* S1 Sb6 Te8 (C2/m), isolated sheet, 1-layer: LDA ionization potential 5.01 eV
* Hf2 S3 Se3 Zr1 (P3m1), Hf_Zr× center, 36-site supercell: r2SCAN+D3(BJ) average outward displacement of the defect's nearest neighbors -0.022 angstrom, displacement d_max of the most displaced host atom 0.031 angstrom
* Ga2 S1 Se1, isolated sheet: HSE06@PBE (remark: doubtful) conduction band minimum below the vacuum level 3.85 eV
* Co1 Ti5 (R-3m): PET-OMat-S (machine-learned potential) average volume per atom 16.1 Å^3/atom
* 2H-silicon carbide: PBE calculated widest band gap in the vicinity of the Fermi level 2.291 eV, calculated HOMO-LUMO energy gap ΔEHL 2.291 eV; vs expt.: band gap 3.33 eV (2H, indirect, exciton gap)
* As1 Nb2 P1 (010) surface (Imm2), t_film = 5.1 Å: PBE (remark: doubtful: it includes the strain energy of another functional's geometry) specific surface energy 2.47 J m⁻²
* tetragonal tungsten trioxide (P4/ncc): r2SCAN cell parameter a 5.220 angstrom, unit-cell parameter c 7.946 angstrom; vs expt.: a = 5.288, c = 7.863 Å (diffraction)
* cadmium diarsenide (I4₁22), Ga_Cd center, 1/8 substitution: PBE+D3(BJ) (remark: doubtful: it includes the strain energy of another functional's geometry) substitution energy 0.20 eV
* vanadium disulfide (P-3m1), isolated sheet, 1-layer: PBE+D3(BJ) work function Φ 5.44 eV
* epsilon-InSe (P-6m2), sheet, 2 layers: LDA ionization potential 5.85 eV
* Mo1 S4 Ta1, isolated sheet: SCAN N(E) within ~0.4 eV of EF 0.396 states/eV per atom
* C1 Nb1 Ta1 Te1 (100) surface (Imm2), t_film = 6.4 Å: vdW-DF-cx N(E) within ~0.2 eV of EF 0.527 states/eV per atom
* PtNiSi2 (P4mm), Pb substituting for Pt, 12.5% Pb: r2SCAN+rVV10 N(E) within ~0.4 eV of EF 0.374 states/eV per atom
* tetragonal rutile vanadium dioxide (001) surface, t_film = 7.0 Å: PBEsol net spin moment 0.20 μB per atom
* BiSb3Se2Te4 (Pm): SevenNet-l3i5+D3(BJ) (machine-learned potential) (remark: without LO-TO splitting) ω_max(Γ) 174 cm-1
* ThCr2Si2-type BaRu₂As₂ (101) surface (I4/mmm), t_film = 11.9 Å: r2SCAN work function Φ 4.19 eV
* S6 Sn2 Ti1 (P-3m1), Sb_Sn center, 1/8 substitution: r2SCAN (remark: doubtful: it includes the strain energy of another functional's geometry) substitution energy 1.18 eV
* Li1 Mg1 Sn1 (F-43m): PBEsol N(E) within ~0.2 eV of EF 0.426 states/eV per atom, mean magnitude of the group velocity on the Fermi surface 8.384 10⁵ m/s
* monoclinic gallium oxide (110) surface, t_film = 6.0 Å: PBE avg. NN distance rNN 1.856 angstrom, film thickness (nucleus to nucleus) 5.247 angstrom, minimum nearest-neighbour distance 1.796 angstrom
* Bi1 Sb1 Se2 Te1, isolated sheet: optB86b-vdW ionization potential 5.81 eV
* Ge2 S1 Se1, V_S× center in a sheet, 36-site supercell: HSE06@PBE ionization potential 4.63 eV
* Ru2 Si3 W1 Zr3 (Amm2): PET-OMAD-S (machine-learned potential) average volume per atom 15.8 Å^3/atom
* Cd4 S1 Se3 (P-43m): r2SCAN ΔEf -0.76 eV per atom
* zinc diselenite (Pbcn): PBE0@PBE calculated widest band gap in the vicinity of the Fermi level 5.008 eV, calculated HOMO-LUMO energy gap ΔEHL 5.008 eV
* Al1 In1 O3 (R32): PBEsol total (electronic + ionic) dielectric constant 13.1
* Ag1 Au3 I4 In4 N4 (C2): PBE energy of mixing ΔE_mix (reference states: AgInNI and AuInNI, both in space group I212121) -2.011 meV atom⁻¹
* Al1 Ga1 In2 O6 (P-6m2), Sn_In center, 1/6 substitution: PBE substitution energy 0.95 eV
* manganese ditelluride, (001) slab, thickness of about 8 Å, with substitution of the outermost Mn by Cr: PBE avg. NN distance rNN 2.628 angstrom, vertical distance between the top and bottom atoms 5.780 angstrom, nearest-neighbour distance from a substitution site to the rest of the slab 2.597 angstrom
* Al5 As3 In1 P2 Sb1 (Cm): PBE (remark: doubtful) electron effective mass m* 0.33 m₀
* Ge2 N8 Si3 Sn1 (Pm): PBE calculated widest band gap in the vicinity of the Fermi level 2.332 eV, calculated HOMO-LUMO energy gap ΔEHL 2.332 eV
* 1H-CaAlSi (P-6m2), (11-20) surface, 10.5 Å film: PBE work function Φ 4.09 eV
* Hf1 Mo1 N2 O2 (C2/m): PBEsol softest optical mode frequency at q = 0 (negative if unstable) -161.2 cm-1